According to DFT-r2SCAN, IrTi (No. 123) has an average volume per atom of 14.9 Å^3/atom. In experiments on IrTi (P4/mmm), the volume is 14.74 Å³/atom (diffraction). At the DFT-r2SCAN level, Al₅AsInSb₅ (No. 156) shows a hole effective mass mh* harmonically averaged over directions of 0.186 m0. At the DFT-r2SCAN level, Cu2InBTe2Se2 (P1) (remark: without LO-TO splitting) shows a highest optical phonon frequency at Γ of 509 cm^-1. At the PET-MAD-S 1.6 (machine-learned potential) level, CaGaPt₂Sr (No. 44) shows a lowest Γ-point phonon frequency excluding acoustic modes (imaginary reported as negative) of 85.52 cm^-1. According to DFT-HSE06, rutile HfO₂ (No. 136) (+2% (001) biaxial strain, out-of-plane dimension fixed) has a calculated band gap of 5.47 eV. In experiments on unstrained HfO2 (P21/c), the band gap is 5.9 eV. According to DD-PBE0, Cu₂GaInO₄ (No. 10) has a calculated direct gap Eg,dir of 2.286 eV. At the DFT-HSE06 level, Al₃Pd₂Y (No. 191) (remark: without LO-TO splitting) shows a highest optical phonon frequency at Γ of 444 cm^-1. At the B3LYP level, BaN₈OSi₆ (No. 44) (under 9 GPa) shows a calculated direct gap Eg,dir of 6.258 eV. According to DFT-HSE06, N₃TiW₂ (No. 186) has a calculated band gap of 0.00 eV. According to DFT-PBEsol, Ge₂Si₃Sn (No. 156) (uniaxial strain ε = -0.8% along [0001]) has a DOS within ~0.2 eV of EF of 0.099 states/eV per atom, a strain energy per atom of 0.686 meV atom⁻¹ and a stress along the uniaxial loading direction (positive for tension) of -1.131 GPa. At the DFT-HSE06 level, Al₈NiPt₃ (No. 221) shows an average volume per atom of 16.6 Å^3/atom. According to PET-OMAD-S (machine-learned potential), CSi₃Sn₂ (No. 44) (+1.5% (100) biaxial strain, out-of-plane dimension fixed) (remark: without LO-TO splitting) has a highest optical phonon frequency at Γ of 515 cm^-1.